Calculations on the (010) surface of Ge3Sn (P21/m) (4.1 Å film, hydrogen-capped) with DFT-PBEsol yield a calculated bandgap energy of 2.42 eV.
Calculations on a neutral vacancy on the O sublattice (site 2 of 4) in barium hafnium lead oxide (Ba3HfPb2O9) (P4/mmm) (30 atoms/cell) with DFT-r2SCAN yield a mean outward NN displacement Δr around the defect of -0.049 Å and a maximum host-atom displacement Δr_max of 0.213 Å.
Calculations on a (111)-oriented vacancy-ordered double perovskite Rb2PdCl6 surface (t_film = 17.1 Å) with DFT-r2SCAN yield a surface energy of 0.10 J/m^2.
With LDA (VWN), we obtain for half-Heusler YNiSb a calculated bandgap energy of 0.29 eV.
Calculations on neutral Cu at an interstitial site in zirconium nitride (Zr3N4) (I4_1/amd) (28-atom supercell, N-rich conditions) with RPBE (remark: doubtful: it includes the strain energy of another functional's geometry) yield an energy of formation of 2.77 eV.
Calculations on O-site N in normal spinel Zn2SnO4 (12.5% N doping) with DFT-PBE yield an a of 8.766 Å, a doped-site bond distance d_avg, averaged over the 4 nearest neighbours of 2.057 Å and an atomic volume change ΔΩ/Ω_0 of 0.314 %.
Calculations on a two-dimensional (2D) nanosheet of manganese bismuth telluride (MnBi2Te4) with PBEsol+U yield a VBM depth below vacuum of 5.03 eV.
With DFT (LDA), we obtain for 6H-CdI2 (P3m1) a calculated bandgap energy of 2.04 eV. As measured, CdI2 (phase not stated) has a band gap of 3.5 eV.
With DFT-PBE, we obtain for a (001)-oriented C11b WSi2 surface (t_film = 3.9 Å) an E_vac − E_F of 4.51 eV. Measurements on WSi2 (I4/mmm) find a work function of 4.7 eV (approximate mid-value of reported values).
Calculations on Te-site Sb in potassium telluride (K2Te) (Immm) ((110)-oriented, in-plane biaxial strain of +1%, 1 of 8 sites doped) with HSE06@PBE yield a calculated max. energy gap near E_F of 0.941 eV, a calculated HOMO-LUMO energy gap ΔE_HL of 0.847 eV, a total spin moment per cell of 1 μ_B and a maximum site-projected spin moment of 0.251 μ_B.
With DFT-PBEsol, we obtain for In-site Sn (site 1 of 2) in zinc indium sulfide (ZnIn2S4) (I-4) (10% Sn doping) (remark: doubtful: the moment doesn't fit the electron count, so bands are partly filled on this k-mesh) a calculated max. energy gap near E_F of 1.146 eV and a calculated HOMO-LUMO energy gap ΔE_HL of 0.000 eV. Experiment gives undoped ZnIn2S4 (hexagonal, P63mc) a band gap of 2.5 eV (powder, 300 K, UV-Vis diffuse reflectance).
With DFT-PBE, we obtain for a (001)-oriented epsilon-FeSi-type NiSi surface (t_film = 9.0 Å) a DOS near E_F (about ±0.2 eV) of 0.338 states/eV per atom.
Calculations on a neutral Sb-on-Al antisite defect in InAl2AsSb2 (I-4m2) (30-atom supercell, referenced to the pure elements) with WC (remark: doubtful: it includes the strain energy of another functional's geometry) yield an energy of formation of 1.75 eV.
Calculations on Si3GeC2O4 (C2) with MACE-MPA-0+D3(BJ) (machine-learned potential) (remark: doubtful: it relaxed to a cell whose proportions differ from the given one's by over 8%) yield an average volume per atom of 12.2 A^3/atom.
Calculations on Rb-site Sr in rubidium iron arsenide (RbFe2As2) (I4/mmm) (1 of 5 replaced) with DFT-PBEsol yield a substitutional energy of -0.96 eV.
Calculations on a neutral Ga-on-Al antisite defect in aluminum gallium arsenide (AlGa2As3) (I-4m2) (54 atoms/cell) with DFT-PBE yield a calculated max. energy gap near E_F of 0.576 eV and a calculated HOMO-LUMO energy gap ΔE_HL of 0.576 eV.
Calculations on a (010)-oriented In2Al2PAs3 surface (Cm) (t_film = 4.1 Å) with HSE06@PBE yield a CBM depth below vacuum of 3.41 eV.
With revPBE, we obtain for the (10-10) surface of CoAl (R-3m) (5.4 Å film) (remark: doubtful: it includes the strain energy of another functional's geometry) a surface energy of 1.78 J/m^2.
With PET-OMAD-S (machine-learned potential), we obtain for the (100) surface of RuCuAl4 (I422) (8.9 Å film) a surface energy of 1.82 J/m^2.
With DFT-PBEsol, we obtain for Ge-site P (site 2 of 3) in Si2CGe (P3m1) (1 of 9 replaced) (remark: doubtful) a substitutional energy of -0.95 eV.
Calculations on a neutral vacancy on the Te sublattice (site 4 of 4) in GeBi4Te7 (P-3m1) (36-atom supercell, referenced to the pure elements) with DFT (LDA) (remark: doubtful: it includes the strain energy of another functional's geometry) yield an energy of formation of 2.16 eV.
With r²SCAN+D3(BJ), we obtain for the (100) surface of barium silicide (BaSi) (Cmcm) (t_film = 7.4 Å) an E_vac − E_F of 3.20 eV.
Calculations on a two-dimensional (2D) nanosheet of gold gallium sulfide (AuGaS2) (R3m) (2 monolayers) with PBE+D3(BJ) yield a cleavage energy E_cl of 0.49 J/m^2.
Calculations on the (100) surface of Sr2TiSnO6 (I4/m) (11.3 Å film) with DFT-PBEsol yield a CBM depth below vacuum of 3.36 eV.